According to r2SCAN, Cu₆MgO₈ (Fm3̄m) (remark: the magnetic order is undecided) has a magnetic moment of 0.13 Bohr magnetons per atom.
At the r²SCAN+rVV10 level, an YCoAl₂(041) slab (Cmcm) (non-spin-polarized) shows a surface energy σ of 1.68 J m⁻².
According to r2SCAN, a Cu₇Ag(110) slab (P4/mmm) has a vacuum work function of 4.43 eV.
According to DD-RSH-CAM with spin-orbit coupling, Sr₂(O₂)F₂ (C2/m) has a calculated E_gap of 8.06 eV.
According to r²SCAN+rVV10, HfIn₃₁Sn₁₆S₁₆ (P2) has a formation energy per atom of -0.28 eV per atom.
According to the study of a defect (r²SCAN+rVV10, against HSE06's band edges), Mg_Te in BaTeS₃ (Pnma) has a defect formation energy for a midgap Fermi level, minimized over the allowed atomic chemical potentials of 1.51 eV and a mid-gap defect formation energy minimised over sites and allowed chemical potentials of 1.51 eV.
At the r2SCAN level, Mn₆AlSi (C2/m) (elements: metals) shows a lowest antisite pair formation energy of 0.30 eV.
At the HSE06 with spin-orbit coupling where it matters, at 300 K level, LaNdSe3 (Pnma) (remark: without spin-orbit coupling) shows a hole density-of-states effective mass (HSE06) of 1.97 m_e.
According to r2SCAN, fluorite-type gadolinium dihydride has a maximum local magnetic moment of 6.93 μ_B, a saturation magnetization of 0.00 T, an absolute DOS spin polarization at E_F of 0.00 % and a lowest energy among non-FM spin configurations, referenced to FM of -17 meV per magnetic atom.
According to r2SCAN, V₆FeAl (Pm3̄) has a magnetic moment of 0.08 Bohr magnetons per atom.
According to r2SCAN, Sm₃GaS₆ (Pnnm) (remark: 4f moments left out) has a magnetic moment of 0.00 Bohr magnetons per atom.
At the r2SCAN level, Ni₃IrGe₂ (Pmc2₁) shows a bulk modulus B of 211 GPa.
According to G0W0 from r²SCAN, before the exciton, In₃GaO₆ (Ia3̄) has a calculated G₀W₀ quasiparticle gap (excitonic effects neglected) of 3.07 eV.
At the r²SCAN+rVV10 level, the (114) surface of chalcopyrite CdSnP2 (I-42d) shows a surface energy σ of 0.93 J m⁻².
According to PBEsol, a MgAlSi(001) slab (Pnma) has a vacuum work function of 3.81 eV.
According to HSE06 with spin-orbit coupling where it matters, averaged at 300 K, over all directions, InGa₂N₃ (Cmc2₁) has an average hole effective mass (HSE06) of 1.38 m_e.
At the r2SCAN level, the (13-1) surface of γ-Zn3(PO4)2 (P21/c) shows a surface energy σ of 0.72 J m⁻².
At the HSE06 level, Cu₂MgSnTe₄ (I4̄2m) shows a calculated smallest direct gap of 0.91 eV.
According to r2SCAN, VIr2 (P-3m1) (remark: the magnetic order is undecided) has a maximum local magnetic moment of 0.14 μ_B, a saturation magnetization of 0.04 T, an absolute DOS spin polarization at E_F of 12 % and a lowest energy among non-FM spin configurations, referenced to FM of 0.0 meV per magnetic atom.
At the r2SCAN level, Ta₂V₃Si (P6₃/mmc) shows a mean atomic volume of 14.6 A^3/atom.
According to r2SCAN, KPd6Se2 (P4/mmm) has a mean atomic volume of 19.0 A^3/atom.
At the r2SCAN level, Pd₅GaAl₂ (Cmmm) shows a mean atomic volume of 14.4 A^3/atom.
According to r2SCAN, a calcium metagermanate(111) slab (Cmcm) has a surface energy σ of 0.97 J m⁻².
According to r2SCAN, Cd₂Mn₃O₈ (C2/m) has a bulk modulus B of 161 GPa.
At the r2SCAN level, PrAg2In (Fm-3m) shows a mean atomic volume of 22.6 A^3/atom. Experiment gives it a volume of 22.13 Å³/atom (diffraction).
At the r2SCAN level, Th₂Pd₂In (P4/mbm) shows a density ρ of 10.94 g/cm3, an energy relative to competing phases of -52 meV per atom, an energy of cohesion of 5.34 eV per atom and a D(E_F) of 0.70 per eV per atom.
At the r²SCAN, against HSE06's band edges level, Cu_Mg in Bi₂Mg₄O₉ (P3̄c1) shows a position of the defect's donor level below E_CBM of 0.71 eV and a depth ΔE of the deepest defect level from the closer of E_c and E_v of 0.71 eV.
At the r²SCAN+rVV10 level, Ta₉O₂₁(PO₄) (I4̄) shows a density ρ of 7.37 g/cm3, an energy relative to competing phases of 2 meV per atom and an energy of cohesion of 7.35 eV per atom.
At the r2SCAN level, MgTi₄N₅ (Immm) shows an elongation of the equilibrium morphology of 1.02, a Wulff shape flatness of 1.001, a fraction of the Wulff shape covered by the predominant {hkl} family of 67 %, an area-weighted mean surface energy from the Wulff construction of 1.41 J m⁻², a formation energy of a 5 nm nanoparticle of -1.677 eV per atom and a sphericity Ψ of the equilibrium particle shape of 0.81.
According to r2SCAN, a ThFe₂SiC(112) slab (Cmcm) has a vacuum work function of 3.62 eV.
According to HSE06, BiInO4 (Cmmm) has a calculated smallest direct gap of 0.70 eV and a calculated E_g (with SOC) of 0.75 eV.
At the HSE06 level, Ag2CdSiS4 (I-42m) shows a calculated E_gap of 2.10 eV. As measured, Ag2CdSiS4 (Pmn21) has a band gap of 2.56 eV (powder, diffuse reflectance).